[DFT (PBEsol)] TaN [P-62m]: cell length a = 5.179 Å, c-axis lattice parameter = 2.896 Å, ρ_calc = 14.44 g/cm3, mean nearest-neighbour distance = 2.076 Å, minimum distance between any two atoms = 2.038 Å; vs measured: a = 5.191, c = 2.906 Å (ε, hexagonal), density = 13800 kg/m³ (ε, hexagonal)
[DFT (PBE)] B2 YZn: cell length a = 3.575 Å, ρ_calc = 5.605 g/cm3, mean nearest-neighbour distance = 3.096 Å, average distance between Y and its 8 nearest neighbours = 3.096 Å; vs measured: a = 3.577 Å (CsCl type, 298 K)
[DFT (PBEsol)] HfZr2TiO8 [No. 21]: cell length a = 5.558 Å, unit cell dimension b = 10.39 Å, c-axis lattice parameter = 5.565 Å
[DFT (PBEsol)] LaCo4Zn [No. 187]: cell length a = 5.035 Å, c-axis lattice parameter = 3.898 Å, ρ_calc = 8.538 g/cm3, mean nearest-neighbour distance = 2.502 Å, average distance between Co and its 6 nearest neighbours = 2.436 Å
[PBE+D3(BJ)] 1T-TiTe2 [No. 164]: cell length a = 3.690 Å, c-axis lattice parameter = 6.349 Å, ρ_calc = 6.723 g/cm3, mean nearest-neighbour distance = 2.744 Å, average spacing between adjacent layers = 6.349 Å; vs measured: a = 3.778 Å (CdI2 type), density = 6.26 g/cm³ (CdI2 type, X-ray diffraction)
[DFT-LDA] FeCo2Pt [C2/m], Ni substituting for Co, 12.5% Ni: cell length a = 8.323 Å, unit cell dimension b = 2.580 Å, c-axis lattice parameter = 4.398 Å, average distance from the dopant site to its 12 nearest neighbors = 2.543 Å, ΔV_atom/V_atom = -0.031 %
[DFT (PBEsol)] K5Cl3Br2 [No. 166]: cell length a = 4.501 Å, c-axis lattice parameter = 55.25 Å
[DFT (PBEsol)] CdGeN2 [No. 156]: cell length a = 3.276 Å, c-axis lattice parameter = 5.765 Å, ρ_calc = 6.603 g/cm3, mean nearest-neighbour distance = 1.929 Å, minimum distance between any two atoms = 1.772 Å
[DFT (PBEsol)] Ir6Pt [Immm]: cell length a = 2.718 Å, unit cell dimension b = 3.837 Å, c-axis lattice parameter = 19.04 Å
[DFT (PBEsol)] Ba2TiZrO6 [P4/mmm]: cell length a = 5.764 Å, c-axis lattice parameter = 4.112 Å, ρ_calc = 6.196 g/cm3, mean nearest-neighbour distance = 2.180 Å, average distance between Ba and its 12 nearest neighbours = 2.891 Å
[DFT-LDA] CdNi2O4 [No. 227]: cell length a = 8.359 Å, ρ_calc = 6.683 g/cm3, mean nearest-neighbour distance = 1.955 Å, average distance between Cd and its 4 nearest neighbours = 2.118 Å
[DFT (PBEsol)] Ba2GeSi, thin (010)-oriented layer, ≈8-Å-thick layer, indices in the ordered crystal's lattice basis: cell length a = 4.169 Å, unit cell dimension b = 11.98 Å, mean nearest-neighbour distance = 2.928 Å, z_max − z_min of the atomic positions = 4.852 Å
[DFT (PBE)] TaW2N3 [No. 159]: cell length a = 5.030 Å, c-axis lattice parameter = 5.782 Å
[DFT (PBE)] anti-Th3P4-type La4Bi3, substitutional Y impurity at the La site, 1-in-16 replacement: cell length a = 9.857 Å, average distance from the dopant site to its 9 nearest neighbors = 3.505 Å, ΔV_atom/V_atom = -0.915 %
[DFT (r2SCAN)] Hf3WSi8 [Amm2], Ta substituting for Hf (site 2 of 2), 1 in 12 (remark: doubtful: the cells may differ in a second way, such as a distortion that only some of them made, so their differences needn't come from the stated change): cell length a = 7.193 Å, unit cell dimension b = 3.627 Å, c-axis lattice parameter = 14.29 Å, average distance from the dopant site to its 10 nearest neighbors = 2.721 Å, ΔV_atom/V_atom = -0.650 %
[DFT (r2SCAN)] K3TaO8 [No. 121], substitutional Ti impurity at the Ta site, 1-in-4 replacement: cell length a = 6.807 Å, c-axis lattice parameter = 7.742 Å, average distance from the dopant site to its 8 nearest neighbors = 1.994 Å, ΔV_atom/V_atom = -0.472 %
[DFT (PBEsol)] Li4GeO4 [Cmcm]: cell length a = 7.779 Å, unit cell dimension b = 7.324 Å, c-axis lattice parameter = 6.044 Å, ρ_calc = 3.171 g/cm3, mean nearest-neighbour distance = 1.845 Å, average distance between Ge and its 4 nearest neighbours = 1.776 Å; vs measured: a = 7.76, b = 7.36, c = 6.05 Å (diffraction, on the paper's own axes)
[DFT (PBEsol)] Sn2GeSiO8 [No. 65], substitutional Al impurity at the Sn site, 1-in-4 replacement: cell length a = 6.294 Å, unit cell dimension b = 6.458 Å, c-axis lattice parameter = 5.915 Å, average distance from the dopant site to its 6 nearest neighbors = 1.929 Å, ΔV_atom/V_atom = -3.311 %
[DFT (PBE)] hexagonal Sc3In [No. 194]: cell length a = 6.436 Å, c-axis lattice parameter = 5.195 Å; vs measured: a = 6.421, c = 5.183 Å (D0_19)
[DFT (PBEsol)] GaAl6N7 [No. 160], substitutional Hg impurity at the Al site (site 4 of 6), 5.56% Hg substitution: cell length a = 3.125 Å, c-axis lattice parameter = 53.87 Å, average distance from the dopant site to its 4 nearest neighbors = 2.212 Å, ΔV_atom/V_atom = 2.264 %
[DFT (PBE)] BaNiS2 [No. 129]: cell length a = 4.413 Å, c-axis lattice parameter = 8.961 Å; vs measured: a = 4.44, c = 8.912 Å (300 K, synchrotron powder XRD)
[DFT-LDA] BiYO2Te [No. 107]: cell length a = 3.888 Å, c-axis lattice parameter = 12.33 Å
[DFT (PBE)] Zr2GeSiO8 [No. 82], substitutional Ta impurity at the Zr site (site 2 of 2), 1-in-4 replacement: cell length a = 4.850 Å, c-axis lattice parameter = 10.50 Å, average distance from the dopant site to its 8 nearest neighbors = 2.180 Å, ΔV_atom/V_atom = -1.187 %
[DFT (PBEsol)] Mg3Cu5 [C222]: cell length a = 5.265 Å, unit cell dimension b = 7.866 Å, c-axis lattice parameter = 5.305 Å, ρ_calc = 5.904 g/cm3, mean nearest-neighbour distance = 2.604 Å, average distance between Cu and its 12 nearest neighbours = 2.689 Å